According to hybrid DFT (HSE06), a neutral tantalum-on-titanium antisite (next to 8 Al and 4 Ti) in monoclinic Al$_{5}$TaTi$_{4}$ in P2/m, monoclinic (30-atom host supercell, chemical potentials taken from the elemental phases) (remark: doubtful: it includes the strain energy of another functional's geometry) has a ΔE$_{f}$ of 0.21 eV.

At the vdW-DF-cx level, orthorhombic CsKTe$_{3}$ in Cmc2$_{1}$, orthorhombic shows an atomic volume of 40.6 Å³ per atom.

Experimentally, ZnSiO3 (C2/c) has a volume of 11.05 Å³/atom (diffraction). According to DFT (r2SCAN), ZnSiO3 in Pnma has an atomic volume of 8.3 Å³ per atom.

According to hybrid DFT (HSE06), iridium incorporated on the cobalt sublattice in tetragonal CoH$_{5}$Mg$_{2}$ (on 1 of 8 sublattice sites) has an a of 4.421 Å, a c lattice constant of 6.565 Å, a mean dopant–neighbour distance over the 5 closest atoms of 1.657 Å and a per-atom volume change ΔV/V$_{0}$ of 1.896 %.